[r2SCAN+rVV10] Rb2HfS3 in P63/mcm (remark: the crystal is unstable): reaction energy for loss of sulfur as a solid = 2.52 eV atom⁻¹
[DFT-HSE06] Zn3VSiN5 in P21: calculated energy gap = 3.31 eV
[DFT-r2SCAN] osmium dioxide (OsO2) in Pnma: volume per atom = 10.4 Å^3/atom; vs observed: OsO2 (P42/mnm): volume 10.75 Å³/atom (diffraction)
[DFT-r2SCAN] Ca2YF7 in P-1: volume per atom = 12.5 Å^3/atom
[DFT-r2SCAN] Li2Ag5F12 in Pnnn: volume per atom = 13.5 Å^3/atom
[DFT-r2SCAN] LaGd3O4Cl4 in Amm2: ΔEf = -3.40 eV atom⁻¹
[r2SCAN+U] manganese titanate-I: ΔEf = -2.84 eV atom⁻¹; vs observed: formation enthalpy -1358.5 kJ/mol (298 K)
[DFT-r2SCAN] CsCdScS3 in R3m: volume per atom = 25.9 Å^3/atom
[DFT-r2SCAN] Tl2TeCl6 in Fm-3m: ΔEf = -0.97 eV atom⁻¹
[DFT-r2SCAN] LiCaH3 in R-3c: mass per unit volume = 1.71 g/cc, energy above the convex hull of competing phases = 24 meV/atom, cohesive energy per atom = 2.70 eV atom⁻¹
[DFT-r2SCAN] Ag5Hg2O6 in C2/m: largest local moment = 0.17 μ_B, magnetization = 0.07 T, Fermi-level spin polarization magnitude = 16 %, lowest energy among non-FM spin configurations, referenced to FM = 0.0 meV per magnetic atom
[DFT-HSE06] Cu2Zn2Al4Te9 in C2: calculated minimum direct energy gap = 2.43 eV
[r2SCAN+rVV10] vacancy-ordered double perovskite rubidium hexachloropalladate: mass per unit volume = 3.47 g/cc, energy above the convex hull of competing phases = -80 meV/atom, cohesive energy per atom = 3.05 eV atom⁻¹
[DFT-r2SCAN] NaAgF2 in P63/mmc: ΔEf = -2.06 eV atom⁻¹
[r2SCAN linear response] FeVF6 in P4/mmm: magnon bandwidth from linear-response theory = 61 meV, Curie-Weiss temperature from linear response = -450 K, spin-wave velocity (linear response) = 20.8 km/s
[DFT-r2SCAN] SrIr2SnAs in P4/nmm: volume per atom = 20.1 Å^3/atom
[DFT-HSE06] Tl4ZnTe3 in Iba2: calculated minimum direct energy gap = 0.92 eV
[DFT-r2SCAN] CdSbS2Cl in Pnma: high-frequency dielectric constant ε∞ (r2SCAN) = 7.34
[r2SCAN+rVV10] KBiO2 in I4/mcm: ΔEf = -1.16 eV atom⁻¹
[DFT-r2SCAN] CeCdF6 in P21/m: calculated energy gap = 2.64 eV
[DFT-r2SCAN] FeWN2 in P63/mmc: calculated energy gap = 0.00 eV
[DFT-r2SCAN] KCoO2 in P41212: mass per unit volume = 3.55 g/cc, energy above the convex hull of competing phases = 32 meV/atom, cohesive energy per atom = 4.26 eV atom⁻¹; vs observed: KCoO2 (tetragonal, P4/nmm): density 3.65 g/cm³ (powder, directly measured, not X-ray density)
[r2SCAN+U] PbFe2O4 in Ama2: volume per atom = 15.7 Å^3/atom
[DFT-r2SCAN] RuSF3 in Cc: mass per unit volume = 4.26 g/cc, energy above the convex hull of competing phases = 188 meV/atom, cohesive energy per atom = 3.80 eV atom⁻¹
[DFT-PBE] Fe2CoSn3 in Cmmm: volume per atom = 17.7 Å^3/atom
[DFT-r2SCAN] LiCr5S8 in C2/m: volume per atom = 17.2 Å^3/atom
[a learned potential, on a structure that the potential relaxed and DFT didn't] CsCr2F6 in P21: volume of the MLFF-optimized structure without DFT optimization = 17.36 Å^3/atom, ΔEf with both energy and relaxation from an ML potential instead of DFT = -2.894 eV atom⁻¹, MLP-predicted formation energy with respect to competing phases for a structure relaxed by the MLP only, without DFT = 36 meV/atom
[r2SCAN+rVV10] Ba3MnSe5 in P63/m: volume per atom = 28.1 Å^3/atom
[r2SCAN+U] CaNi2O4 in P21/m: volume per atom = 11.2 Å^3/atom
[DFT-r2SCAN] B3O4F in Ama2: magnetic moment per atom = 0.00 μB/atom
[DFT-r2SCAN] La3Pd3SbP2 in Cmcm: magnetic moment per atom = 0.00 μB/atom
[r2SCAN+rVV10] MnNi2P2 in Fmmm: volume per atom = 12.6 Å^3/atom